DFT-r2SCAN gives the (100) face of delta′-strontium metasilicate (remark: about 1.6 eV less on a face of like energy) an electron affinity χ from a semilocal functional of 1.80 eV and a depth of the valence band maximum below the vacuum level in semilocal DFT of 7.28 eV. DFT-r2SCAN gives the (110) face of Y3Te4 in No. 55 a r2SCAN molecular adsorption energy of CH4 of -0.24 eV. r²SCAN+rVV10 predicts that Cd2InBi5 in No. 8 has a ΔEf of 0.08 eV atom⁻¹. the study of adsorption in HSE06 (starting from r²SCAN+rVV10's structures) gives the (102) face of AgMg2AlTe4 in No. 121 a hybrid-DFT (HSE06) adsorption energy for *O of 0.79 eV, a hybrid-DFT (HSE06) adsorption energy for *S of 0.14 eV and an E_ads(O) − E_ads(S) (HSE06) of 0.64 eV. DFT-r2SCAN predicts that Ta12Al8CN3 in No. 155 (no spin) has a volume per atom of 14.4 Å³/atom. r²SCAN+rVV10 gives the (110) face of thallium tantalum selenide in No. 217 a surface energy per unit area of 0.26 J m⁻². DFT-r2SCAN predicts that Lu2CSe in No. 166 has a volume per atom of 18.5 Å³/atom. DFT-HSE06 predicts that Ag8In7RhTe8Se8 in No. 5 has a calculated band-gap energy of 0.66 eV. DFT-r2SCAN predicts that the (0001) face of anti-CdI2-type ditantalum carbide (slab: large) has an adsorption energy E_ads of F at the r2SCAN level of -2.088 eV. rev-vdW-DF2 gives zirconium silicon telluride in No. 129 a volume per atom of 21.8 Å³/atom. As measured, it has a volume of 21.58 Å³/atom (diffraction). DFT-r2SCAN predicts that the (210) face of Ba24CrZr5O36 in No. 2 has a surface energy per unit area of 0.67 J m⁻². DFT-r2SCAN gives Ca2HfO4 in No. 61 a bulk modulus of 137 GPa. r²SCAN+rVV10 predicts that the (011) surface of ThWSn2 in Pnma has a work function Φ of 3.51 eV. DFT (LDA) gives Hf3Ni4Ge4 in Immm a modulus of rigidity (G) of 101 GPa and a Young's modulus of elasticity of 257 GPa. RPBE predicts that the (100) face of B19 WIr in No. 51 (remark: on (100), next to Ir and W) has an activation barrier Ea for dissociating gaseous N2 on the surface, calculated with the RPBE functional of 0.81 eV, a RPBE energy barrier for N2 dissociation from the molecularly adsorbed state of 1.22 eV, an ETS for N2 dissociation in RPBE of 0.806 eV and a final-state energy EFS for N2 dissociation (adjacent fragments, RPBE) of -1.43 eV. r²SCAN+rVV10 predicts that Sn3WO6 in No. 15 has a bulk modulus of 34 GPa. DFT-r2SCAN predicts that Sr5Fe5O14 in C2/m has a ΔEf of -2.33 eV atom⁻¹. the study of doping limits (r²SCAN, against HSE06's band edges) gives ZnBeTe2 in No. 122 a p-type doping limit relative to the valence band maximum of -0.71 eV, an n-type pinning energy below the CBM of 0.91 eV and a lower of the n-type and p-type doping limits of -0.71 eV. DFT-r2SCAN gives v_N× in hexagonal antiperovskite Ba3SbN (N-rich) an E_f of 2.79 eV. an optimally tuned hybrid with spin-orbit coupling gives Zn2NCl in No. 33 a calculated band-gap energy of 4.13 eV. Experiment gives it a band gap of 3.21 eV. the study of adsorption in BEEF-vdW (on RPBE's structures) gives the (110) face of Fe2Al3 in No. 139 (slab: large) a BEEF-vdW ensemble uncertainty in the N adsorption energy of 0.25 eV. DFT-r2SCAN gives v_O× in Ca4Ta6O19 in No. 197 a ΔM_tot per vacancy of 0.00 μB. DFT-HSE06 predicts that CdIn2GeN4 in No. 121 has a calculated lowest direct bandgap of 1.15 eV and a calculated band gap including spin-orbit coupling of 1.16 eV. DFT-r2SCAN predicts that La4Zn2N in C2/m (remark: the magnetic order is undecided) has a net spin moment of 0.00 μB per atom.